compound	symmetry	system	experiment	theory	remark	result
Si4Ge3Sn	Pmm2	+3% biaxial strain in the (010) plane	-	GGA-PBEsol	-	lowest optical phonon frequency at Γ (imaginary shown as negative) 70.54 cm^-1
C12H16CdN2O8	C2/m	-	-	rVV10	doubtful	hole eff. mass (directional harmonic avg.) 7.297 m0
Cu4SiGeS6	P1	-	-	MS2	-	CBM effective mass 0.21 m0
Ti5Ir3	Im-3m	-	-	HSE12s	-	calculated band-gap energy 0.00 eV
Fe₂CoGe	F4̄3m	under uniaxial strain of +2% in the [001] direction	-	GGA-PBEsol	-	volume per atom 11.2 Å^3/atom
PtZn₂Ga	P6₃/mmc	-	-	PET-OMat-S (machine-learned potential)	-	volume per atom 16.2 Å^3/atom
coesite (SiO₂)	-	under biaxial strain of +1.6% in the (010) plane	unstrained SiO2 (C2/c): volume = 11.38 Å³/atom (diffraction)	r²SCAN	-	volume per atom 11.7 Å^3/atom
CaTiF₆	R3̄	-	-	HSE	-	threshold energy for strong absorption (10 per micrometer) 7.513 eV; 589 nm reflectivity 3.225 %; n(589 nm) 1.438; absorption index k at 589 nm 0.000; n(193 nm) 1.653; absorption index k at 193 nm 0.000
C₆H₇FO₃	P1	external pressure of 2 GPa	-	r2SCAN+D3(BJ)	-	calculated band-gap energy 5.46 eV
CdMnAu₂	Fm3̄m	-	-	SevenNet-l3i5 (machine-learned potential)	without LO-TO splitting	highest Γ-point phonon frequency 131 cm^-1
Co₃Ni	R3̄m	-	-	DFT-LDA	-	electronic DOS in a window of about ±0.2 eV centered on the Fermi energy 1.153 states/eV per atom; mean Fermi velocity ⟨vF⟩ 2.937 10⁵ m/s; spin polarization ratio near the Fermi energy -67.34 %; maximum site-projected spin moment 1.578 μ_B
Zr₂TiSe₆	P3̄1m	-	-	GFN1-xTB (tight binding)	doubtful: it relaxed to a cell whose proportions differ from the given one's by over 8%	lowest optical phonon frequency at Γ (imaginary shown as negative) 68.00 cm^-1
Ba₂Ag₂Te₂Se	C2/m	-	-	r²SCAN	-	crystallographic density Dx 5.738 g/cm3; average nearest-neighbour interatomic distance 2.874 Å; length of lattice vector a 15.17 Å; lattice constant b 4.775 Å; c-axis length 7.052 Å; angle between the a and c axes of the conventional cell 110.9 degrees
Co₄Pd₄PtNi₄	I4/m	-	-	GGA-PBEsol	-	total magnetic moment per atom 0.90 μB/atom
C₂₆H₁₀N₄S₄	P1̄	-	-	vdW-DF2	doubtful: it includes the strain energy of another functional's geometry	formation energy per atom -0.01 eV/atom
Ti₃WCN₂	Imm2	-	-	PET-OMAD-S (machine-learned potential)	-	volume per atom 10.7 Å^3/atom
Zr₃GeP	P1	38% unlike-species pairs, Cm ordering	-	PET-OMAD-S (machine-learned potential)	-	energy difference ΔE with respect to the Cmcm ordered configuration 108.4 meV atom⁻¹
VFeIrNi	Pmmm	under biaxial strain of +0.5% in the (001) plane	-	optB86b-vdW	doubtful	electronic DOS in a window of about ±0.2 eV centered on the Fermi energy 0.651 states/eV per atom; mean Fermi velocity ⟨vF⟩ 3.137 10⁵ m/s; spin polarization ratio near the Fermi energy -35.75 %; maximum site-projected spin moment 1.975 μ_B
Ga₇NP₃As₃	R3m	external pressure of 1.5 GPa	-	r²SCAN	-	length of lattice vector a 3.819 Å; c-axis length 65.44 Å; crystallographic density Dx 4.940 g/cm3; average nearest-neighbour interatomic distance 2.287 Å; shortest P nearest-neighbour distance 2.339 Å; longest P bond length in the first coordination shell 2.346 Å
Cd₄GeSTe₄	I4mm	-	-	GGA-PBEsol	-	crystallographic density Dx 6.614 g/cm3; average nearest-neighbour interatomic distance 2.744 Å; length of lattice vector a 4.079 Å; c-axis length 32.13 Å; average Cd-site bond length (6 nearest neighbors) 3.040 Å
Hf2Ag2ZnF14	C2/m	-	-	HSE	-	calculated Eg (direct) 1.374 eV
Ba₂CaNbSe₆	C2/m	-	-	GGA-PBEsol	-	electronic DOS in a window of about ±0.2 eV centered on the Fermi energy 0.280 states/eV per atom
Zr₂Pt₃S₅Se₅	P3m1	-	-	r2SCAN+D3(BJ)	-	formation energy per atom -0.99 eV/atom
Li₃PO₄	I4̄2m	-	Li3PO4 (Pnma): volume = 9.85 Å³/atom (diffraction)	PET-OMat-S (machine-learned potential)	-	volume per atom 9.9 Å^3/atom
CoIrNiAl	Pmmm	-	-	GGA-PBEsol	-	electronic DOS in a window of about ±0.2 eV centered on the Fermi energy 1.244 states/eV per atom; mean Fermi velocity ⟨vF⟩ 2.487 10⁵ m/s; spin polarization ratio near the Fermi energy -25.94 %; Voigt–Reuss–Hill shear modulus 88.71 GPa; E_VRH 234.1 GPa; maximum site-projected spin moment 1.080 μ_B
AsAlNSb	P3m1	-	-	PET-OMat-S (machine-learned potential)	without LO-TO splitting	highest Γ-point phonon frequency 623 cm^-1
YGeSi	Cmcm	-	-	HSE	-	calculated band-gap energy 0.00 eV
IrSb	P63/mmc	-	-	PET-MAD-S 1.6 (machine-learned potential)	-	volume per atom 19.7 Å^3/atom
SrCa2Cr3Ni3P6	F222	at 3 GPa	-	DFT-LDA	-	electronic DOS in a window of about ±0.4 eV centered on the Fermi energy 0.631 states/eV per atom
Hf₆Bi₂P	P6̄2m	-	-	HSE	-	calculated band-gap energy 0.00 eV
VPt₂S₆	R3̄	(0001)-layered antiferromagnetic order	-	r²SCAN	doubtful: it includes the strain energy of another functional's geometry	ΔE with respect to the FM-initialized state 12.80 meV per V atom
Cr₃Ni₂	P4/mmm	-	-	r²SCAN	doubtful	formation energy per atom 0.13 eV/atom